DFT results

Q: What does DFT-r2SCAN give for Li2Pd2PtSN8 (space group C2/m)?
A: The DOS within ~0.4 eV of EF is 0.545 states/eV per atom.

Task: estimate the DFT-PBEsol result for Al6Te7 (space group P21/m).
Answer: DOS within ~0.4 eV of EF 0.195 states/eV per atom

Task: estimate the DFT-PBEsol result for Hf3ZrTi4Si8 (space group Pm) (remark: doubtful: the average over energy may be far from the value at the Fermi level itself, and can even change the other way).
Answer: DOS within ~0.4 eV of EF 0.364 states/eV per atom

Q: What does DFT-PBEsol give for Ti4TaW3C4 (space group Cm) (+1% (001) biaxial strain)?
A: The DOS within ~0.4 eV of EF is 0.663 states/eV per atom, the strain energy is 2.506 meV/atom and the mean in-plane stress σ∥ (positive = tensile) is 3.162 GPa.

Measurements on CoFe0.5Al0.5 (Pm-3m) find an ordered moment of 2.68 μB (film, 10 nm, for Fe, 300 K, XMCD sum rules).
Q: What does MS2 give for Co2FeAl (space group Cmmm) (Cmmm chemical order, 67% hetero-pairs)?
A: The DOS within ~0.4 eV of EF is 0.261 states/eV per atom, the spin polarisation in the vicinity of the Fermi level is 59.67 % and the maximum local spin moment is 2.791 μ_B.

Q: What does DFT-PBEsol give for thiospinel CuIr2S4 (space group Fd-3m) (-3% biaxial strain in the (001) plane) (remark: doubtful)?
A: The DOS within ~0.4 eV of EF is 0.480 states/eV per atom.

Q: What does DFT-r2SCAN give for CoNi3Si8 (space group Cmmm)?
A: The DOS within ~0.4 eV of EF is 0.186 states/eV per atom.

Task: estimate the DFT-PBE result for ZnMn2Te4 (space group Fd-3m) (+1.6% equibiaxial strain in (110), other strain components zero).
Answer: DOS within ~0.4 eV of EF 0.459 states/eV per atom, spin polarisation in the vicinity of the Fermi level 52.93 %, maximum local spin moment 3.728 μ_B, strain energy 3.885 meV/atom and mean in-plane stress σ∥ (positive = tensile) 1.616 GPa

Q: What does DFT-PBEsol give for PtNiGe (space group Pm) (+1.6% (010) biaxial strain)?
A: The DOS within ~0.4 eV of EF is 0.286 states/eV per atom.

Task: estimate the DFT-PBEsol result for HfNb2Mo3N6 (space group P3m1) (uniaxially strained by -3% along [1-100]).
Answer: DOS within ~0.4 eV of EF 0.363 states/eV per atom, strain energy 13.07 meV/atom and axial stress under uniaxial loading (tensile positive) -13.96 GPa

Task: estimate the GFN1-xTB (tight binding) result for NbW3S8 (space group P-6m2) (uniaxially strained by -2% along [0001]).
Answer: DOS within ~0.4 eV of EF 0.259 states/eV per atom, strain energy 2.028 meV/atom and axial stress under uniaxial loading (tensile positive) -1.965 GPa

Q: What does DFT-PBEsol give for PtNi4CuAl6 (space group Pm) (uniaxially strained by +1% along [010])?
A: The DOS within ~0.4 eV of EF is 0.326 states/eV per atom, the strain energy is 0.341 meV/atom and the axial stress under uniaxial loading (tensile positive) is 0.847 GPa.

In experiments on Fe0.5Co0.5 (B2, Pm-3m), the ordered moment is 3 μB (for Fe, ordered alloy, approximate value, polarised neutron diffraction).
Q: What does DFT-PBEsol give for CoFe (space group C2/m)?
A: The DOS within ~0.4 eV of EF is 0.913 states/eV per atom, the spin polarisation in the vicinity of the Fermi level is -49.69 % and the maximum local spin moment is 2.590 μ_B.

Q: What does DFT (LDA) give for SnWS2Se2 (space group P3m1)?
A: The DOS within ~0.4 eV of EF is 0.265 states/eV per atom.

Q: What does DFT-PBE give for Cd3NSb (space group Pmmm)?
A: The DOS within ~0.4 eV of EF is 0.305 states/eV per atom.

Q: What does DFT-PBEsol give for PtCu5Sn6 (space group C2/m) (+3% (001) biaxial strain)?
A: The DOS within ~0.4 eV of EF is 0.349 states/eV per atom, the strain energy is 14.52 meV/atom and the mean in-plane stress σ∥ (positive = tensile) is 4.179 GPa.

Task: estimate the DFT-r2SCAN result for Nb2CN (space group Pm) (-3% biaxial strain in the (100) plane, other dimensions held).
Answer: DOS within ~0.4 eV of EF 0.344 states/eV per atom, strain energy 47.35 meV/atom and mean in-plane stress σ∥ (positive = tensile) -24.59 GPa

Task: estimate the DFT (LDA) result for ZrTi2SnTe8 (space group C2/m) (uniaxially strained by -0.75% along [010]).
Answer: DOS within ~0.4 eV of EF 0.517 states/eV per atom

Task: estimate the GFN1-xTB (tight binding) result for SbB5N6 (space group Amm2).
Answer: DOS within ~0.4 eV of EF 0.308 states/eV per atom

Task: estimate the DFT-PBE result for WTaSe3Te (space group Imm2) (remark: doubtful).
Answer: DOS within ~0.4 eV of EF 0.407 states/eV per atom

Task: estimate the DFT (LDA) result for Ga4Al2Sb2PN3 (space group Pm) (uniaxially strained by +0.8% along [001]).
Answer: DOS within ~0.4 eV of EF 0.222 states/eV per atom

Task: estimate the DFT (LDA) result for HfWO4 (space group P21/c) (uniaxially strained by +1% along [010]).
Answer: DOS within ~0.4 eV of EF 0.553 states/eV per atom, strain energy 0.355 meV/atom and axial stress under uniaxial loading (tensile positive) 1.111 GPa

Task: estimate the DFT-PBE result for RuNb4VN6 (space group P3m1).
Answer: DOS within ~0.4 eV of EF 0.539 states/eV per atom

Task: estimate the r2SCAN+rVV10 result for NbSeTe (space group P-6m2) (P-6m2 order with 30% unlike pairs) (remark: doubtful).
Answer: DOS within ~0.4 eV of EF 0.789 states/eV per atom

Q: What does WC give for NbMo3Te8 (space group P-6m2)?
A: The DOS within ~0.4 eV of EF is 0.279 states/eV per atom.

Task: estimate the DFT-PBEsol result for La3In4Cl (space group I4/mcm).
Answer: DOS within ~0.4 eV of EF 0.447 states/eV per atom

Task: estimate the DFT-PBEsol result for Hf2Zr4CS5 (space group P3m1).
Answer: DOS within ~0.4 eV of EF 0.524 states/eV per atom

Task: estimate the DFT-r2SCAN result for TaNb2C3 (space group P2/m).
Answer: DOS within ~0.4 eV of EF 0.333 states/eV per atom

Experimentally, Cr3Se4 (C2/m) has an ordered moment of 4 μB (for Cr, 4.2 K, Cr I site).
Q: What does DFT-PBEsol give for Cr3Se4 (space group C2/m) (AFM, alternating (010) planes)?
A: The DOS within ~0.4 eV of EF is 0.504 states/eV per atom, the maximum local spin moment is 2.737 μ_B and the energy referenced to the state obtained from a ferromagnetic (FM) initial guess is -28.81 meV per Cr atom.

Q: What does DFT-PBE give for beta-Cu2P2O7 (space group C2/m) (at 12 GPa)?
A: The DOS within ~0.4 eV of EF is 0.481 states/eV per atom and the maximum local spin moment is 0.000 μ_B.

Q: What does WC give for Ca2CdGe (space group Fmmm)?
A: The DOS within ~0.4 eV of EF is 0.400 states/eV per atom.

Q: What does DFT (LDA) give for W5Si3 (space group I4/mcm) (uniaxially strained by +2% along [001])?
A: The DOS within ~0.4 eV of EF is 0.564 states/eV per atom, the strain energy is 6.034 meV/atom and the axial stress under uniaxial loading (tensile positive) is 6.296 GPa.